DFT results

Formula, Symmetry, Method, Result, lab value
YB4, P4/mbm, revPBE+D3, atomic volume 9.8 A^3/atom, volume = 10.16 Å³/atom (diffraction)
K3SmGa3B12S12I, P6322, MS2, atomic volume 21.0 A^3/atom, "volume = 21.05 Å³/atom (293 K, diffraction)"
rock-salt VO, -, PBE+D3, μ_spin(V) 1.11 Bohr magnetons, -
wurtzite ZnO, -, BLYP, C33 198 GPa; C44 40.1 GPa; C66 45.0 GPa, "C33 = 210.9 GPa (zincite, single crystal, 298 K), C44 = 42.47 GPa, C66 = 44.6 GPa (wurtzite)"